Calculated properties

PET-MAD-S 1.6 (machine-learned potential) run on ZnSiSe (space group P3m1, no. 156) finished: heat of formation = 0.09 eV/atom
SCAN run on CSe2 (space group P63/mmc, no. 194), at a pressure of 4 GPa (remark: doubtful: it includes the strain energy of another functional's geometry) finished: enthalpy with the P42/mnm phase taken as zero = 719.6 meV per atom
PET-OMat-S (machine-learned potential) run on CaPdAgSn2 (space group I-4m2) finished: heat of formation = -0.44 eV/atom
GGA-PBEsol run on Fe5BGe2 (space group I4/mcm) finished: volume = 10.9 A^3/atom
MACE-MPA-0 (machine-learned potential) run on Mg5Zr4 (space group I4/mmm), -1% biaxial strain in the (110) plane finished: E(ε) − E(0) = 1.139 meV per atom, average in-plane normal stress (+ tensile, − compressive) = -0.823 GPa
HSE06+D3 run on C14H10N4O4 (space group P-1, no. 2), at a pressure of 1 GPa finished: largest H–ligand distance in the first coordination shell = 1.081 Å, volumetric strain = -7.070 %
AM05 run on Ag6AsPO8 (space group R3, no. 146), (10-10) in-plane biaxial strain of -4.5% (remark: doubtful: the gap is so narrow that the bands may be crossed or inverted) finished: calculated lowest direct band-gap energy E_dir = 0.148 eV
MACE-MPA-0 (machine-learned potential) run on YPt2B2 (space group Fddd, no. 70) (remark: doubtful: it relaxed to a cell whose proportions differ from the given one's by over 8%) finished: G_Hill = 32.16 GPa, VRH Young's modulus = 90.16 GPa, Poisson's ratio (Voigt–Reuss–Hill average) = 0.402, longitudinal wave velocity of the polycrystalline aggregate = 4.281 km/s, S-wave velocity of the polycrystalline material = 1.734 km/s, θD from the mean sound velocity = 234.2 K
PBEsol+DMFT run on NaCuI6 (space group P-1, no. 2), fixed NaAuI6 cell finished: maximum PM-phase persistent d-shell moment = 0.002 μ_B, largest unscreened (instantaneous) d-shell local moment = 0.340 μ_B
MS-B86bl run on VNi (space group I41/amd, no. 141) (remark: doubtful: it includes the strain energy of another functional's geometry) finished: total energy with respect to the CsCl structure type = -59.41 meV per atom
GGA-PBEsol run on HfTiZr2Ta4Ge4 (space group P4mm, no. 99), -2% strain applied along the [100] axis finished: volume = 17.8 A^3/atom
HSE run on Hf3ZrSe7Te (space group P3m1, no. 156) finished: density of states within about 0.4 eV of the Fermi energy = 0.118 states/eV per atom
HSE run on FrRbK2Cl4 (space group P2/m, no. 10) finished: calculated lowest direct band-gap energy E_dir = 5.954 eV, optical transition energy (median) = 11.87 eV
r²SCAN run on NbVPt14 (space group Imm2, no. 44) finished: magnetic moment = 0.07 μ_B/atom
r²SCAN run on CdMnS2 (space group Cm) finished: crystal density = 4.088 g cm⁻³, ⟨dNN⟩ = 2.444 Å, a = 6.980 Å, b = 4.067 Å, lattice constant c = 7.016 Å, β angle of the conventional unit cell = 109.3 °
HSE run on Pb2CdS2Se (space group Imm2), +2.25% shear strain between [001] and [100] finished: calculated Eg = 1.04 eV
r²SCAN run on Ga2Se2Te (space group I41md, no. 109), (100) in-plane biaxial strain of +0.5% finished: volume = 29.4 A^3/atom [experimental value: unstrained Ga2Se2Te (I41md): volume 28.26 Å³/atom (diffraction)]
r2SCAN+D3(BJ) run on HfTaSnTe6 (space group P3m1, no. 156) finished: density of states within about 0.2 eV of the Fermi energy = 0.418 states/eV per atom
GGA-PBEsol run on Cu5Zn4Ga (space group P4/mmm, no. 123) (remark: without LO-TO splitting) finished: highest phonon wavenumber at q = 0 (without LO–TO splitting) = 209 cm-1
r²SCAN run on Ba3SiS4O (space group R3m, no. 160), at a pressure of 1.5 GPa finished: volume = 27.1 A^3/atom
SOGGA11 run on Al2CrTeO8 (space group Cmmm, no. 65) finished: magnetic moment = 0.17 μ_B/atom
GGA-PBEsol run on Mn3GaVSe8 (space group R3m, no. 160) (remark: doubtful) finished: density of states within about 0.4 eV of the Fermi energy = 0.460 states/eV per atom, spin polarisation in the vicinity of the Fermi level = -32.20 %, maximum local spin moment = 2.097 μ_B
PBEsol+DMFT run on CrTi2HfN4 (space group R3m, no. 160), at a pressure of 8 GPa finished: calculated Eg = 0.00 eV
WC run on Li2HgGeS2Se2 (space group Fmm2, no. 42), (001) in-plane biaxial strain of -1% finished: effective mass of electrons = 0.17 mₑ
GGA-PBEsol run on Co2PtGa3 (space group P4/mmm, no. 123) finished: density of states within about 0.2 eV of the Fermi energy = 0.345 states/eV per atom
LDA run on MoO3-II (space group P21/m), +4.5% shear strain between [100] and [010] finished: hole effective mass mh* harmonically averaged over directions = 1.763 mₑ
OFR2 run on Co2PtNi (space group P4/mmm, no. 123), (001) in-plane biaxial strain of -0.8% finished: density of states within about 0.2 eV of the Fermi energy = 0.842 states/eV per atom, Fermi-surface average of vF = 3.745 10⁵ m/s, spin polarisation in the vicinity of the Fermi level = -58.73 %, maximum local spin moment = 1.821 μ_B
r2SCAN+D3(BJ) run on SnSc6Te10 (space group R-3m), +3% biaxial strain in the (0001) plane, other dimensions held finished: calculated lowest direct band-gap energy E_dir = 0.875 eV
GW (G0W0 from r2SCAN) run on Ga2BPAs2 (space group Imm2, no. 44), (001) in-plane biaxial strain of +3% finished: calculated lowest direct band-gap energy E_dir = 1.301 eV
r²SCAN run on Hg4ZnSe2Te3 (space group R3m) finished: a = 4.470 Å, lattice constant c = 55.03 Å, crystal density = 7.369 g cm⁻³, ⟨dNN⟩ = 2.717 Å, shortest Hg nearest-neighbour distance = 2.659 Å, largest Hg–ligand distance in the first coordination shell = 2.809 Å
r²SCAN run on PtPdGe2Si2 (space group R-3m, no. 166) finished: heat of formation = -0.20 eV/atom
MS-B86bl run on WAlO4 (space group Immm, no. 71), at a pressure of 15 GPa (remark: doubtful: the cells may differ in a second way, such as a distortion that only some of them made, so their differences needn't come from the stated change) finished: density of states within about 0.4 eV of the Fermi energy = 0.477 states/eV per atom